{"formula": "CdLa4NiO4", "sg": "Cmmm, No. 65", "xc": "r2SCAN", "crystal density [g/cm3]": 6.029, "average nearest-neighbor distance [angstrom]": 2.609, "a [angstrom]": 5.807, "b-axis lattice constant [angstrom]": 12.95, "unit-cell edge length c [angstrom]": 5.793, "avg. distance from Cd to its 22 NNs [angstrom]": 3.830}
{"formula": "cadmium diphosphide", "sg": "P6_3/mmc, No. 194", "expt.": "CdP2 (α, Pna21): density = 4.18 g/cm³ (single crystal, X-ray)", "xc": "PBEsol", "crystal density [g/cm3]": 4.701, "average nearest-neighbor distance [angstrom]": 2.547, "a [angstrom]": 3.176, "unit-cell edge length c [angstrom]": 14.10, "mean Cd-site bond distance (CN = 12) [angstrom]": 3.299}
{"formula": "InB3P4", "sg": "P-4m2", "xc": "r2SCAN", "crystal density [g/cm3]": 3.876, "average nearest-neighbor distance [angstrom]": 2.065, "a [angstrom]": 3.376, "unit-cell edge length c [angstrom]": 10.19, "avg. 1NN shell distance (P site) [angstrom]": 2.014}
{"formula": "Ru6AlSi", "sg": "P4/mmm", "xc": "r2SCAN", "crystal density [g/cm3]": 10.18, "average nearest-neighbor distance [angstrom]": 2.648, "a [angstrom]": 3.791, "unit-cell edge length c [angstrom]": 7.510, "mean Ru-site bond distance (CN = 12) [angstrom]": 2.672}
{"formula": "AsSbSe3", "sg": "C2/m, No. 12", "xc": "r²SCAN+D3(BJ)", "crystal density [g/cm3]": 5.537, "average nearest-neighbor distance [angstrom]": 2.584, "a [angstrom]": 13.70, "b-axis lattice constant [angstrom]": 3.869, "unit-cell edge length c [angstrom]": 9.894, "cell angle beta (conventional cell) [°]": 97.30}
{"formula": "defect chalcopyrite magnesium gallium selenide", "expt.": "a = 5.7, c = 10.726 Å (defect chalcopyrite-like, tetragonal, single crystal, 300 K, single-crystal XRD)", "xc": "PBEsol", "crystal density [g/cm3]": 4.561, "average nearest-neighbor distance [angstrom]": 2.443, "a [angstrom]": 5.706, "unit-cell edge length c [angstrom]": 10.73, "avg. distance from Se to its 3 NNs [angstrom]": 2.474}
{"formula": "ZrGe3Si2N8", "sg": "R-3m", "xc": "r2SCAN", "crystal density [g/cm3]": 5.630, "average nearest-neighbor distance [angstrom]": 1.869, "a [angstrom]": 5.847, "unit-cell edge length c [angstrom]": 14.27, "mean Zr-site bond distance (CN = 6) [angstrom]": 2.125}
{"formula": "C2HfNb", "sg": "P-6m2, No. 187", "xc": "r2SCAN", "crystal density [g/cm3]": 8.829, "average nearest-neighbor distance [angstrom]": 2.175, "a [angstrom]": 3.768, "unit-cell edge length c [angstrom]": 4.519, "mean Hf-site bond distance (CN = 5) [angstrom]": 2.209}
{"formula": "ReAlGe", "sg": "P4/nmm", "xc": "r2SCAN", "crystal density [g/cm3]": 11.05, "average nearest-neighbor distance [angstrom]": 2.616, "a [angstrom]": 3.246, "unit-cell edge length c [angstrom]": 8.155, "mean Ge-site bond distance (CN = 10) [angstrom]": 2.678}
{"formula": "AsLaNi2Sb", "sg": "Cmcm, No. 63", "xc": "PBEsol", "crystal density [g/cm3]": 8.203, "average nearest-neighbor distance [angstrom]": 2.539, "a [angstrom]": 6.083, "b-axis lattice constant [angstrom]": 10.15, "unit-cell edge length c [angstrom]": 5.941, "mean Ni-site bond distance (CN = 8) [angstrom]": 2.681}
{"formula": "HfIn3N4", "sg": "Pm-3m, No. 221", "case": "+1.6% biaxial strain in the (110) plane", "xc": "r2SCAN", "crystal density [g/cm3]": 9.267, "average nearest-neighbor distance [angstrom]": 2.338, "smallest first-neighbour distance of indium [angstrom]": 2.338, "largest In–ligand distance in the first coordination shell [angstrom]": 2.374, "strain perpendicular to the (110) plane [%]": -1.578}
{"formula": "Hf2IrPd", "sg": "Fm-3m, No. 225", "xc": "r2SCAN", "crystal density [g/cm3]": 15.45, "average nearest-neighbor distance [angstrom]": 2.839, "a [angstrom]": 6.557, "mean Pd-site bond distance (CN = 8) [angstrom]": 2.839}